{"formula": "Zn2CdMg2Te5", "sg": "#5", "xc": "r²SCAN+rVV10", "volume per atom [A^3/atom]": 31.4}
{"formula": "TaNbReB4", "sg": "Imm2", "xc": "r²SCAN", "volume per atom [A^3/atom]": 10.1}
{"formula": "Cu2ZnSiS4", "sg": "Pmn21", "xc": "r²SCANh", "volume per atom [A^3/atom]": 18.0, "experiment": "volume = 18.26 Å³/atom (296 K, diffraction)"}
{"formula": "Al3Ru2", "sg": "#139", "xc": "r²SCAN+rVV10", "volume per atom [A^3/atom]": 13.4}
{"formula": "CrFeSi2", "sg": "P21", "xc": "r²SCAN", "volume per atom [A^3/atom]": 11.6}
{"formula": "CaCdZn2Se4", "sg": "I-42m", "xc": "r²SCAN+rVV10", "volume per atom [A^3/atom]": 26.6}
{"formula": "AlZn2Ti2", "sg": "#65", "xc": "r²SCAN", "volume per atom [A^3/atom]": 15.4}
{"formula": "Al2TaHf3C2", "sg": "#156", "xc": "r²SCAN", "volume per atom [A^3/atom]": 15.9}
{"formula": "HgMg4S5", "sg": "#12", "xc": "r²SCAN+rVV10", "volume per atom [A^3/atom]": 18.8}
{"formula": "SnTi2PbO6", "sg": "#38", "xc": "r²SCAN", "volume per atom [A^3/atom]": 13.4}
{"formula": "ferroelectric orthorhombic ZrO2", "xc": "PBE0", "volume per atom [A^3/atom]": 11.3, "experiment": "volume = 11.28 Å³/atom (diffraction)"}
{"formula": "RhMg2Si", "sg": "#194", "xc": "r²SCAN", "volume per atom [A^3/atom]": 16.7}
{"formula": "Nb2ThCaO8", "sg": "#5", "xc": "r²SCAN", "volume per atom [A^3/atom]": 13.0}
{"formula": "Ta3LiB8", "sg": "#191", "xc": "r²SCAN", "volume per atom [A^3/atom]": 9.2}
{"formula": "GaRuO4", "sg": "P21/c", "xc": "r²SCAN", "volume per atom [A^3/atom]": 10.3}
{"formula": "WBaO4", "sg": "#14", "xc": "r²SCANh", "volume per atom [A^3/atom]": 14.8}
{"formula": "Rh5ThP2", "sg": "#71", "xc": "r²SCAN", "volume per atom [A^3/atom]": 15.5}
{"formula": "Ga3Sc2Y9S21", "sg": "#146", "xc": "HSE06", "volume per atom [A^3/atom]": 21.4}
{"formula": "Sn3Y2Sb", "sg": "#38", "xc": "r²SCAN+rVV10", "volume per atom [A^3/atom]": 26.0}
{"formula": "ScYSrTe4", "sg": "#10", "xc": "r²SCAN+rVV10", "volume per atom [A^3/atom]": 34.2}
{"formula": "double perovskite TaYSr2O6", "xc": "HSE06", "volume per atom [A^3/atom]": 14.0, "experiment": "volume = 14.04 Å³/atom (293 K, diffraction)"}
{"formula": "Sc2SiS", "sg": "#166", "xc": "r²SCAN", "volume per atom [A^3/atom]": 19.2}
{"formula": "Tb4TeS3", "sg": "#194", "xc": "r²SCAN+rVV10", "volume per atom [A^3/atom]": 22.8}
{"formula": "CrBa3Se5", "sg": "#193", "xc": "r²SCAN+U", "volume per atom [A^3/atom]": 28.2}
{"formula": "Y3Te2S", "sg": "P-3m1", "xc": "vdW-DF-cx", "volume per atom [A^3/atom]": 25.7}
{"formula": "K2NaAs", "sg": "P63/mmc", "xc": "r²SCAN", "volume per atom [A^3/atom]": 32.2}
{"formula": "Zn3TeSe2", "sg": "#9", "xc": "r²SCAN+rVV10", "volume per atom [A^3/atom]": 24.2}
{"formula": "NdRbTe4", "sg": "#125", "xc": "r²SCAN", "volume per atom [A^3/atom]": 37.3, "experiment": "volume = 36.10 Å³/atom (diffraction)"}
{"formula": "BeSiSb2", "sg": "#122", "xc": "r²SCAN+rVV10", "volume per atom [A^3/atom]": 24.3}
{"formula": "InCu4Y", "sg": "#216", "xc": "r²SCAN", "volume per atom [A^3/atom]": 15.5}
{"formula": "cubic SnCaO3", "xc": "r²SCAN", "volume per atom [A^3/atom]": 13.0, "experiment": "volume = 10.97 Å³/atom (diffraction)"}
{"formula": "Rh4NiCa2B4", "sg": "#69", "xc": "r²SCAN", "volume per atom [A^3/atom]": 13.0}